Calculated properties

Crystal	Symmetry	System	Functional	Remark	Result	measured
(210) Ti6Fe7Al16 surface	Fm-3m	-	r²SCAN	-	surface energy 2.0 J/m²	-
Ba3Ti3O6(BO3)2	P-62m	-	r²SCAN	-	volume 13 Å³ per atom	volume = 13.03 Å³/atom (diffraction)
Li2S2O7	Pnma	-	r²SCAN	-	density 2.40 g/cm³; energy above competing phases -44 meV/atom; cohesive energy 4.40 eV/atom	-
Cu2AlS3	Cc	-	r²SCAN	-	density 3.83 g/cm³; energy above competing phases 3 meV/atom; cohesive energy 4.12 eV/atom; states at Fermi level 0.56 per eV per atom	-
NaMo6Se8	R-3	double counting: fixed, kelvin: 600	PBEsol+DMFT at 600 K with a fixed double counting, paramagnetic	-	paramagnet's gap by DMFT 0.0 eV; mass enhancement by DMFT 1.10; electronic heat capacity coefficient γ by DMFT, per formula unit 25.2 mJ/(mol K²); paramagnet's largest lasting local moment along one axis by DMFT 0.10 μB; largest instantaneous local moment along one axis by DMFT 1.73 μB	-
Y2MoO6	P42/mnm	-	r²SCAN	-	density 5.06 g/cm³; energy above competing phases 127 meV/atom; cohesive energy 6.52 eV/atom	-
defect chalcopyrite CdGa2S4	I-4	-	HSE06, with r2SCAN's spin-orbit correction	-	theoretical band gap in the cell 3.28 eV	band gap = 3.44 eV (298 K, direct; nature of gap disputed, absorption)
YAgTe2	P-421m	-	r²SCAN	-	bulk modulus 45 GPa	-
CeMn2SnO6	R3	-	r2SCAN+U	-	volume 13 Å³ per atom	-
ordered Mg0.5Zn0.5Te	Pmn21	-	HSE	-	theoretical band gap 2.7 eV	-
LiSiB	F-43m	-	r²SCAN	-	theoretical band gap 1.2 eV	-
Ca3SiBr2	Immm	-	HSE	-	theoretical least direct gap 0.86 eV; theoretical band gap with spin-orbit coupling 0.72 eV	-
ZnAl2Se2S2	Imma	(101) surface	r²SCAN	may be polar	surface energy 1.0 J/m²	-
Rb2Mg3H8	C2/m	-	the RPA on a reaction (on r2SCAN's orbitals, with some energies from r2SCAN)	from its rivals	mean energy to give off all its H2 by the RPA 1.09 eV per molecule	-
AgMg2F5	Cmmm	-	HSE	-	formation energy -3.0 eV per atom	-
Rb2Se2O5	P1	-	derived from G₀W₀@HSE06	-	widening of HSE06's gap by G0W0 1.99 eV	-
(112) Ti2PdCu2 surface	P4/nmm	-	r²SCAN	-	work function 4.0 eV	-
hexagonal perovskite Ba3MgSb2O9	-	-	r²SCAN	-	density 6.36 g/cm³; energy above competing phases -65 meV/atom; cohesive energy 5.10 eV/atom	-
calcite-type InBO3	R-3c	-	r²SCAN	-	volume 10 Å³ per atom	volume = 10.36 Å³/atom (296 K, diffraction)
Zr2CN	R-3m	-	r²SCAN	-	density 6.88 g/cm³; energy above competing phases 7 meV/atom; cohesive energy 7.46 eV/atom; states at Fermi level 0.25 per eV per atom	-
Nb3Ni3C	Fd-3m	-	PBEsol+DMFT at 600 K with a fixed double counting	-	magnetic ions' share of the states at the poorer edge of the gap by DMFT, taken as 0 if there is no gap or a wide band sets it 0.00 %	-
Mg4Mo2O9	C2/c	-	r2SCAN+U	-	bulk modulus 156 GPa	-
Ta4ZnB	P4/mcc	-	r²SCAN	-	density 14.72 g/cm³; energy above competing phases 10 meV/atom; cohesive energy 6.93 eV/atom; states at Fermi level 0.49 per eV per atom	-
(112) MoZnAl2 surface	I4/mmm	-	r²SCAN	-	work function 4.5 eV	-
Li5Fe7O12	C2	-	derived from the RPA on the spins' coupling (on r2SCAN+U's orbitals)	-	lead of the best antiparallel order over parallel spins by the RPA 43 meV per magnetic atom	-
Sc2O3	R-3c	-	HSE	-	theoretical band gap 6.0 eV	Sc2O3 (Ia-3): band gap = 5.7 eV
Y3Cu2Ga	P-3m1	-	r²SCAN	-	formation energy -0.4 eV per atom	-
ordered Ba0.5Ca0.5Pt4B	P6/mmm	-	r²SCAN	-	density 14.56 g/cm³; energy above competing phases -25 meV/atom; cohesive energy 5.86 eV/atom; states at Fermi level 0.43 per eV per atom	-
BaPd3P2	C2/m	-	r²SCAN	-	volume 18 Å³ per atom	-
Na2Cd(SO4)2·2H2O	P21/c	-	HSE	-	theoretical band gap 6.2 eV	-
YHfNi	P4/nmm	-	r²SCAN	-	density 8.40 g/cm³; energy above competing phases 18 meV/atom; cohesive energy 5.36 eV/atom; states at Fermi level 0.97 per eV per atom	-
YSb3Te6	P21/m	-	r²SCAN	-	density 5.85 g/cm³; energy above competing phases 32 meV/atom; cohesive energy 3.02 eV/atom	-